First-principles data

Calculations on zinc cadmium telluride (Zn2CdTe3) (space group Cmc21) with PBEsol+D3(BJ) yield an orientationally averaged effective hole mass (harmonic average) of 0.194 m_0.
With DFT (LDA), we obtain for ZnTe (space group P6222) an atomic volume of 24.1 Å^3/atom. When ZnTe (F-43m) is measured, the volume is 28.22 Å³/atom (diffraction).
Calculations on Ba2Zr2N3F3 (space group P4mm) with DFT-PBE yield an atomic volume of 17.6 Å^3/atom.
With hybrid DFT (HSE06), we obtain for a 2D slab of BiSbSTe2 an E_vac − E_CBM of 4.35 eV.
Calculations on TlGeI3 (space group P21/m) with DFT-PBE yield a formation energy of -0.57 eV per atom.
Calculations on zinc indium sulfide (ZnIn2S4) (space group I-4) with HSE06@PBE yield a calculated bandgap energy of 2.56 eV. Experimentally, ZnIn2S4 (phase not stated) has a band gap of 2.2 eV.
With PET-MAD-S 1.6 (machine-learned potential), we obtain for indium gallium nitride (InGaN2) (space group P3m1) (+0.5% (10-10) biaxial strain) a lowest zone-center optical phonon frequency (negative if imaginary) of 111.2 cm-1.
With DFT-PBEsol, we obtain for magnesium mercury sulfide (MgHgS2) (space group P-4m2) a lowest zone-center optical phonon frequency (negative if imaginary) of 52.91 cm-1.
With DFT-PBE, we obtain for SnGeSeTe (space group P4mm) a formation energy of -0.25 eV per atom.
Calculations on B2 CuZr (+1% (111) biaxial strain) with DFT-PBEsol yield a unit-cell parameter a of 3.238 Å, a ρ of 7.574 g/cc, a mean nearest-neighbour distance of 2.767 Å, a minimum distance from Cu to its nearest neighbors of 2.767 Å, a maximum first-shell bond length around copper of 2.816 Å and a strain component in the direction normal to (111) of -0.986 %. As measured, unstrained CuZr (amorphous) has a density of 7.3 g/cm³ (melt-spun metallic glass ribbon). As measured, unstrained CuZr (Pm-3m) has a = 3.262 Å (experimental value quoted from Pearson's handbook).
With PET-OMAD-S (machine-learned potential), we obtain for MgCu2 intermetallic (space group Fd-3m) (-1.5% (111) biaxial strain) an E(ε) − E(0) of 3.696 meV/atom and a mean biaxial stress (tension positive) of -2.928 GPa.
With DFT (r2SCAN), we obtain for WMo3 intermetallic (space group Cmmm) (uniaxial strain ε = -1.5% along [010]) an average DOS within approximately ±0.2 eV of the Fermi level of 0.547 states/eV per atom, a Fermi-surface average of vF of 7.578 10⁵ m/s and an axial stress under uniaxial loading (tensile positive) of -4.706 GPa.
Calculations on lead strontium tin oxide (PbSrSn2O6) (space group I-42m) with DFT-PBE yield a unit-cell parameter a of 5.750 Å, a unit cell dimension c of 8.369 Å, a ρ of 7.540 g/cc and a mean nearest-neighbour distance of 2.193 Å.
Calculations on yttrium scandium indium nitride (YScInN3) (space group I4mm) with DFT-PBE (remark: without LO-TO splitting) yield a highest optical phonon frequency at Γ of 561 cm-1.
Calculations on lead zirconium titanium oxide (Pb2ZrTiO6) (space group P4/mmm) with DFT (r2SCAN) yield a calculated bandgap energy of 2.04 eV.
With MACE-MPA-0 (machine-learned potential), we obtain for Cd2AsCl (space group P3m1) (remark: without LO-TO splitting) a highest optical phonon frequency at Γ of 206 cm-1.
With PBE+D3(BJ), we obtain for WSSe (space group Cm) (-0.8% (100) biaxial strain) a maximum first-shell bond length around tungsten of 2.533 Å and a strain component in the direction normal to (100) of 0.303 %.
With PET-OMAD-S (machine-learned potential), we obtain for lithium gallium sulfide (LiGaS2) (space group P21) an atomic volume of 19.9 Å^3/atom. Measurements on LiGaS2 (Pna21) find a volume of 19.90 Å³/atom (diffraction).
With DFT-PBE, we obtain for zinc sulfide (ZnS) (space group P63/mmc) a ρ of 4.809 g/cc, a mean nearest-neighbour distance of 2.562 Å, a unit-cell parameter a of 3.625 Å, a unit cell dimension c of 5.915 Å and a smallest separation between any zinc atom and another atom of 2.562 Å. When ZnS (α (hexagonal), P63mc) is measured, the density is 4.09 g/cm³ (theoretical density).
With B3LYP, we obtain for gold copper oxide (AuCu7O4) (space group P2/m) a calculated lowest direct band-gap energy E_dir of 2.229 eV.
With PW91, we obtain for lanthanum manganese iron silicide (La4Mn3FeSi4) (space group Pmm2) (+3% (001) biaxial strain) an average DOS within approximately ±0.4 eV of the Fermi level of 1.036 states/eV per atom, a degree of spin polarisation around EF of -33.98 % and a highest spin moment of any atom of 1.719 μB.
With HSE06@PBE, we obtain for MgZn3O4 (space group P3m1) (+0.5% biaxial strain in the (0001) plane) a calculated lowest direct band-gap energy E_dir of 2.873 eV. As measured, MgZn3O4 (alloy, P63mc) has a band gap of 3.83 eV (film, optical absorption).
Calculations on t-HfO2 with DFT-PBE (remark: doubtful) yield an orientationally averaged effective hole mass (harmonic average) of 1.197 m_0.
Calculations on GeZr2SiO8 (space group Cmm2) (Cmm2 order with 60% unlike pairs) with DFT-PBE yield an atomic volume of 10.9 Å^3/atom.
Calculations on a sheet of WMoS4 (+1.5% uniaxial strain along a shortest lattice vector) with DFT-PBE yield a transverse in-plane strain ε_trans of -0.352 %.
Calculations on MnFeCo6 intermetallic (space group P4/mmm) with DFT (LDA) yield a net magnetic moment μ of 0.58 μB per atom.
Calculations on indium gallium aluminum phosphide (InGa2Al3P6) (space group P31m) with DFT-PBE yield a c13 of 35.50 GPa, a c33 of 161.2 GPa, a c44 of 36.35 GPa, a Poisson's ratio νH in the Hill approximation of 0.258, an empirical-model Hv of 6.670 GPa and a polycrystalline P-wave velocity of 6.380 km s⁻¹.
With HSEsol, we obtain for ScTaO4 (space group P-4m2) a calculated lowest direct band-gap energy E_dir of 4.329 eV.
With DFT-PBEsol, we obtain for lanthanum zinc iron oxide (LaZnFeO4) (space group R3m) a ρ of 5.725 g/cc, a mean nearest-neighbour distance of 1.953 Å, a unit-cell parameter a of 3.740 Å, a unit cell dimension c of 23.28 Å and a mean La-site bond distance (CN = 6) of 2.384 Å.
Calculations on gallium aluminum nitride (Ga2AlN3) (space group Immm) with HSE06@PBE yield a calculated bandgap energy of 2.52 eV. As measured, Ga2AlN3 (alloy, P63mc) has a band gap of 4.09 eV (film, photoluminescence peak).
With GFN1-xTB (tight binding), we obtain for BN (space group P-6m2) (remark: doubtful) an effective mass of electrons of 1.53 m_0.
With DFT (r2SCAN), we obtain for HfPdTe2S2 (space group P2/m) an atomic volume of 24.2 Å^3/atom.